At the DFT (PBEsol) level, MgZnO2 (P4/mmm) (-4.5% uniaxial strain along [100]) shows an E_strain of 17.41 meV atom⁻¹ and an axial stress under uniaxial loading (tensile positive) of -13.19 GPa.
At the DFT (PBEsol) level, WTeO₆ (#123) (remark: doubtful) shows a harmonic average of the effective mass of holes over crystal directions of 1.383 mₑ.
According to PET-OMat-S (machine-learned potential), PdPtTe2Se2 (P2/m) (remark: without LO-TO splitting) has an ω_max(Γ) of 199 cm⁻¹.
According to DFT-LDA, hcp ruthenium metal (#194) (ε_biax = +2% in the (0001) plane) has a min. optical phonon freq. at Γ (imag. as negative) of 209.0 cm⁻¹.
According to TPSS, YScGaN₃ (#156) has a volume per atom of 11.9 Å³/atom.
According to BLYP, MnFePd₃Ni₃ (#47) has a magnetic moment per atom of 1.19 Bohr magnetons per atom.
According to WC, MnCoPt₃Pd₃ (#115) has a D(E) averaged from about 0.2 eV below to about 0.2 eV above E_F of 1.213 states/eV per atom, a near-E_F spin polarization of -26.49 % and a maximum spin magnetic moment on a single atom of 3.876 μB.
According to r2SCAN meta-GGA, Hf₂VN₃ (#71) (non-spin-polarized) (remark: doubtful: it includes the strain energy of another functional's geometry) has an energy relative to the solution obtained from ferromagnetic initial spins of 494.5 meV per V atom.
At the MACE-MPA-0 (machine-learned potential) level, tetragonal barium peroxide shows a ΔH_f of -2.04 eV/atom. Experiment gives BaO2 (I4/mmm) a formation enthalpy of -2.196 eV/atom (single crystal, 298 K).
At the GFN1-xTB (tight binding) level, GeSi₂ (#12) (ε_biax = -3% in the (001) plane) shows a volume per atom of 22.0 Å³/atom.
According to DFT (PBE), BTO (#87) (ε_biax = +2% in the (001) plane) has an E_strain of 2.957 meV atom⁻¹ and an average of the two in-plane principal stresses (tension taken as positive) of 1.633 GPa.
According to MACE-MPA-0 (machine-learned potential), YScN₂ (#123) has a single-crystal elastic constant C44 of 149.0 GPa.
At the GLLB-SC level, ordered Cd₀.₈Zn₀.₂Te (#44) (ε_biax = -3% in the (001) plane) shows a calculated direct gap E_g,dir of 1.326 eV. Experiment gives Cd0.8Zn0.2Te (alloy, F-43m) an optical gap of 1.57 eV (300 K, transmission cut-on energy, optical transmission).
According to DFT (PBE), HfTi2MoN4 (P3m1) (at 3 GPa) has a cell parameter a of 2.962 Å, a c-axis lattice parameter of 10.70 Å, a ρ of 8.705 g/cc, an average distance from each atom to its closest neighbor of 2.144 Å, a min. N–1NN distance of 2.107 Å and a largest N–ligand distance in the first coordination shell of 2.287 Å.
According to DFT (PBE), a sheet of WMoO6 (+1.5% uniaxial strain along a shortest lattice vector) has a lateral strain ε_lat (in-plane) of -0.360 %.
At the DFT (PBEsol) level, SnGe₂Te₃ (#139) (under 6 GPa) shows a cell parameter a of 4.141 Å, a c-axis lattice parameter of 17.50 Å, a ρ of 7.159 g/cc, an average distance from each atom to its closest neighbor of 2.862 Å, a min. Te–1NN distance of 2.830 Å and a largest Te–ligand distance in the first coordination shell of 2.995 Å.
According to SevenNet-0 (machine-learned potential), GaAlBN3 (Cmcm) (remark: doubtful: it includes the strain energy of another functional's geometry) has a ΔH_f of -0.64 eV/atom.
At the DFT (PBEsol) level, Sc2Ga2As3N (I4/mmm) shows a ΔH_f of -0.66 eV/atom.
According to PBE+D3(BJ), ordered GaTe₀.₁₂₅Se₀.₈₇₅ (#156) (uniaxial strain ∥ [112̄0]: +0.5%) has a mean transverse normal strain of -0.118 %.
At the PBE+D3(BJ) level, WMoS2Se2 (P-6m2) shows a harmonic average of the effective mass of holes over crystal directions of 0.756 mₑ, a Hill shear modulus of 45.16 GPa, an E_Hill of 108.3 GPa, a single-crystal elastic constant C11 of 218.2 GPa and a single-crystal elastic constant C12 of 46.21 GPa.
At the DFT (PBE) level, MnFe₂Pd₂Ni₇ (#25) (uniaxial strain ∥ [010]: +1.6%) shows a magnetic moment per atom of 1.22 Bohr magnetons per atom.
At the rev-vdW-DF2 level, HfO2 (Pca21) (-1.6% uniaxial strain along [010]) (remark: doubtful) shows a conduction-band effective mass of 1.33 mₑ.
At the GW (G0W0@PBE) level, LiNbO3-type zinc metatitanate shows a calculated E_gap of 4.65 eV. As measured, ZnTiO3 (R-3) has a band gap of 3.1 eV.
At the DFT (PBEsol) level, YInN₂ (#129) (biaxially strained by +1.5% in the (001) plane, cell otherwise fixed) shows an E_strain of 6.277 meV atom⁻¹ and an average of the two in-plane principal stresses (tension taken as positive) of 5.062 GPa.
According to MACE-MPA-0 (machine-learned potential), B₅AlP₄As₂ (#8) has a ΔH_f of -0.15 eV/atom.
At the DFT (PBE) level, ordered Y₃Sc₀.₅Ga₀.₅N₄ (#10) (remark: doubtful: it includes the strain energy of another functional's geometry) shows a ΔH_f of -1.47 eV/atom.
At the DFT (PBE) level, wurtzite boron phosphide (uniaxial strain ∥ [112̄0]: +3%) shows a volume per atom of 12.0 Å³/atom. Experiment gives unstrained BP (F-43m) a volume of 11.68 Å³/atom (diffraction).
According to DFT-LDA, AgGeF₆ (#2) (remark: doubtful; without LO-TO splitting) has an ω_max(Γ) of 590 cm⁻¹.
According to DFT (PBE), Ca₂MnSi₃ (#191) has a cell parameter a of 9.388 Å and a c-axis lattice parameter of 4.125 Å.
According to rVV10, SnPt₂WS₈ (#8) has an average distance from the W site to its 6 nearest neighbors of 2.460 Å.
At the SevenNet-0+D3(BJ) (machine-learned potential) level, ordered Ge₀.₅Si₀.₅O₂ (#3) shows a volume per atom of 13.2 Å³/atom.
At the HSE06 hybrid DFT level, HFeO₂ (#15) shows a calculated E_gap of 3.15 eV.